Compound  Space group  System  Theory  Volume [Å³/atom]  measured
K2MgGeSe4  I-42m  -  rev-vdW-DF2  26.7  -
trigonal ordered Mg0.5Hg0.5S0.25Se0.75  #156  -  DFT (PBEsol)  26.7  -
A15 V3Ga  Pm-3n  -  optPBE-vdW  13.7  -
monoclinic strontium tungsten oxide (SrWO4)  #13  -  AM05  14.0  -
hexagonal Zr2N2Se  #194  -0.5% biaxial strain in the (0001) plane  hybrid DFT (HSE06)  15.0  -
orthorhombic PdSn  #62  -  DFT (PBEsol)  19.0  volume = 18.74 Å³/atom (diffraction)
rhombohedral RbIrSe2  #166  -  GAM  25.3  -
Hg3Sn2Se4Te  R3m  -  r²SCAN+rVV10  25.4  -
tetragonal LaHg3Al  #107  -  DFT (LDA)  22.8  -
cubic RbLiO  #216  -  vdW-DF-cx  18.5  RbLiO (Pnma): volume = 17.11 Å³/atom (diffraction)
AlB2-type manganese diboride  -  -  MACE-MPA-0 (machine-learned potential)  7.1  volume = 7.92 Å³/atom (diffraction)
rhombohedral ordered Mo1.5W1.5Pt  #155  -  DFT (PBEsol)  15.4  -
Cd2SnPbPSb3  P1  -  PET-OMat-S (machine-learned potential)  34.3  -
monoclinic La2Al2Se  #12  -  DFT (PBEsol)  25.8  -
tetragonal Rb2PdF5  #123  -  hybrid DFT (HSE06)  20.2  -
Fr2RhF5  P4/mmm  -  DFT (r2SCAN)  23.2  -